Calculated properties

Zn5Sr (P6/mmm, No. 191)
functional: DFT-PBEsol
phonon-limited basal-plane resistivity at room temperature: 16.77 μΩ-cm
ρph(300 K) along c: 10.77 μΩ-cm
electron-phonon coupling strength λ: 0.444
electron mean free path at room temperature: 9.458 nm

L12 Pt3Lu
functional: PET-OMat-S (machine-learned potential)
remark: without LO-TO splitting
highest-frequency Γ mode without LO–TO splitting: 159 cm^-1

antifluorite Rb2S (Fm-3m), +1.6% biaxial strain in the (001) plane
functional: DFT-PBEsol
CBM effective mass: 0.33 mₑ

B2 IrAl (Pm-3m)
functional: DFT-PBEsol
polycrystalline longitudinal elastic wave velocity vl: 5.426 km s⁻¹
polycrystalline shear wave velocity: 2.909 km s⁻¹
Debye characteristic temperature from elastic data: 407.6 K

ordered Mg0.5Zn0.5Se (R-3m, No. 166), biaxially strained by +1% in the (0001) plane
functional: DFT-PBE
cell volume per atom: 20.4 A^3/atom

ordered Mo0.5W0.5N (P-6m2, No. 187)
functional: WC
calculated bandgap: 0.00 eV

GeC (germanium carbide) (R-3m, No. 166), +3% axial strain along [1-100] at fixed cross-section
functional: PET-MAD-S 1.6 (machine-learned potential)
energy difference ΔE with respect to the unstrained lattice: 11.60 meV atom⁻¹
tension-positive uniaxial stress: 9.676 GPa

fluorite-type platinum dialuminide (Fm-3m, No. 225), biaxially strained by +4.5% in the (110) plane
functional: DFT-PBEsol
remark: without LO-TO splitting
highest-frequency Γ mode without LO–TO splitting: 298 cm^-1

cubic gallium arsenide, under uniaxial strain of +1.5% in the [001] direction
functional: DFT-PBEsol
mean κ_lat (T = 300 K): 35.89 W m⁻¹ K⁻¹
κL perpendicular to c at room temperature: 35.44 W m⁻¹ K⁻¹
c-axis phonon thermal conductivity κph at room temperature: 36.78 W m⁻¹ K⁻¹
isotopically pure lattice thermal conductivity κ_pure at room temperature, averaged over x, y and z: 36.61 W m⁻¹ K⁻¹
observed: unstrained GaAs (F-43m): thermal conductivity 0.46 W/(cm K) (high resistivity), thermal conductivity 0.46 W/(cm K) (300 K)

rock-salt barium telluride (Fm-3m, No. 225), biaxially strained by -2% in the (110) plane
functional: PBE+D3(BJ)
reciprocal of the direction-averaged inverse hole effective mass: 0.273 mₑ
energy difference ΔE with respect to the unstrained lattice: 7.124 meV atom⁻¹
average in-plane normal stress (+ tensile, − compressive): -1.385 GPa

rock-salt strontium sulfide (Fm-3m, No. 225)
functional: DFT-PBEsol
lattice parameter along the a axis: 5.976 Å
theoretical density: 3.724 g/cc
mean distance to the closest neighbouring atom: 2.988 Å
minimum first-shell distance around S: 2.988 Å
longest S–X distance (X = first-shell neighbor): 2.988 Å
observed: a = 6.02 Å (298 K), density 3.7 g/cm³ (NaCl type)

AlB2-type yttrium diboride, biaxially strained by -1.2% in the (0001) plane
functional: MACE-MPA-0 (machine-learned potential)
cell volume per atom: 11.7 A^3/atom
observed: unstrained YB2 (P6/mmm): volume 11.98 Å³/atom (diffraction)